DFT results

Within PET-MAD-S 1.6 (machine-learned potential), Li2Ga2Se3Te (C2) is found to have an enthalpy of formation of -0.98 eV atom⁻¹. MnFeTe2 (P-4m2) was studied in rVV10+SOC, where its calculated band gap equals 0.00 eV. Nb₂Ni (No. 12) was studied in BLYP, where its D(E) averaged from about 0.4 eV below to about 0.4 eV above EF equals 0.862 states/eV per atom. AlB₃AsSb₃ (No. 25) was studied in r²SCAN, where its lowest zone-centre optic mode frequency (negative when imaginary) equals 96.60 cm^-1. ordered AlAs₀.₇₅Sb₀.₂₅ (No. 25) (+1% (001) biaxial strain, out-of-plane dimension fixed) was studied in r2SCAN+rVV10, where its strain energy Es equals 2.321 meV per atom and its mean in-plane stress σ∥ (positive = tensile) equals 1.551 GPa. Within r2SCAN+SOC, CdZrZn₂ (No. 123) is found to have an average volume per atom of 17.9 Å³/atom. Mn (R-3m) (+1% biaxial strain in the (0001) plane) was studied in DFT-LDA, where its calculated band gap equals 0.00 eV. When unstrained Mn (P4132) is measured, the band gap is 0 eV (a metal, no gap). ordered Sn₀.₁₂₅Ge₀.₆₂₅Si₀.₂₅ (No. 35) ((001) in-plane biaxial strain of +1.5%) was studied in GFN1-xTB (tight binding), where its D(E) averaged from about 0.2 eV below to about 0.2 eV above EF equals 0.041 states/eV per atom, its strain energy Es equals 3.387 meV per atom and its mean in-plane stress σ∥ (positive = tensile) equals 1.451 GPa. Y₂Ir₂Zn (No. 71) was studied in r²SCAN, where its D_calc equals 10.46 g/cc, its average nearest-neighbor distance equals 2.722 angstrom, its a equals 4.127 angstrom, its b equals 5.830 angstrom, its c lattice constant equals 8.282 angstrom and its Ir-site bond length averaged over the 10 nearest neighbours equals 2.878 angstrom. Within r²SCAN, Y₄Te₃Se₂S₂ (No. 5) is found to have an effective mass of electrons of 0.47 m₀. Within GGA-PBEsol, ilmenite-type CaSnO₃ ((0001) in-plane biaxial strain of -1%) is found to have a static dielectric constant of 10.7. Measurements on unstrained CaSnO3 (perovskite, Pnma) find a static permittivity of 14 (ceramic, 293 K, at 1 MHz). Ca₆SeTe₃S₂ (No. 5) was studied in HSE, where its highest phonon frequency at q = 0 for the cell used in the calculation equals 249.9 cm^-1 and its mixing energy relative to Ca₆SeTe₅ and Ca₆SeS₅ in the C2/m structure equals 43.06 meV per atom. Within HSE, Ag₃PS₄ (No. 31) ((001) in-plane biaxial strain of +1%) is found to have an average volume per atom of 22.2 Å³/atom. Measurements on unstrained Ag3PS4 (Pmn21) find a volume of 21.32 Å³/atom (diffraction). Within AM05, 9R-BaSiO₃ (uniaxial ε_[11̄00] = -4.5%, ε⊥ = 0) is found to have a strain energy Es of 23.75 meV per atom and a uniaxial normal stress (compression negative) of -15.07 GPa. beta-GaS ([11̄00], [0001] shear strain component = +2.4%) was studied in DFT-LDA (remark: without LO-TO splitting), where its highest Γ-point phonon frequency equals 369 cm^-1. In the lab, unstrained GaS (hexagonal layered, P63/mmc) shows a highest zone-centre phonon of 360 cm⁻¹ (300 K, Raman spectroscopy). Zn₂Al₃ (No. 166) was studied in GGA-PBEsol, where its B0 equals 85 GPa. LaAuAlSi₂ (No. 107) was studied in GGA-PBEsol, where its B0 equals 103 GPa. Within r2SCAN+rVV10, NiCN₂ (No. 166) ((0001) in-plane biaxial strain of -3%) is found to have a magnetic moment of 0.00 μB/atom. CrC (No. 63) was studied in PET-OMat-S (machine-learned potential), where its average volume per atom equals 8.1 Å³/atom. Within PET-OMAD-S (machine-learned potential), AgCd2GaTe4 (I-42m) (-0.5% biaxial strain in the (001) plane) (remark: without LO-TO splitting) is found to have a highest Γ-point phonon frequency of 196 cm^-1. MgZn4O5 (R-3m) was studied in r²SCAN, where its enthalpy of formation equals -1.82 eV atom⁻¹. Zn₆S₂Te₃Se (No. 1) was studied in r²SCAN, where its D_calc equals 5.227 g/cc, its average nearest-neighbor distance equals 2.429 angstrom, its a equals 7.086 angstrom, its b equals 7.098 angstrom, its c lattice constant equals 7.098 angstrom and its Zn-site bond length averaged over the 4 nearest neighbours equals 2.515 angstrom. CaCuPtSi2 (I-4m2) (+1.2% biaxial strain in the (001) plane) was studied in vdW-DF3-opt1, where its average volume per atom equals 16.8 Å³/atom. HgZn₃S₃Se (No. 156) was studied in Stillinger-Weber (force field), where its B0 equals 82 GPa. alpha′-Ag3In (Pm-3m) (+3.38% shear strain between [001] and [110]) was studied in GGA-PBEsol, where its lowest zone-centre optic mode frequency (negative when imaginary) equals 95.44 cm^-1. Within HSE, Y4Au3Li (P4/mmm) (+2.4% biaxial strain in the (001) plane) is found to have a calculated band gap of 0.00 eV. CuNCO (No. 63) was studied in DD-r2SCANH, where its calculated band gap equals 3.87 eV. C₂BrNO (No. 2) (4.5 GPa) was studied in rVV10, where its average volume per atom equals 14.6 Å³/atom. Within GGA-PBEsol, Zr₂IrNi₃ (No. 166) is found to have a B0 of 209 GPa. Within DFT-LDA, L11 PtCu (R-3m) (at 3 GPa) is found to have an average volume per atom of 12.9 Å³/atom. Within HSE, Mo₂GaC (No. 12) is found to have an enthalpy of formation of -0.05 eV atom⁻¹. Within r²SCAN, LuAu₂In₂ (No. 139) (remark: doubtful) is found to have a D(E) averaged from about 0.2 eV below to about 0.2 eV above EF of 0.421 states/eV per atom.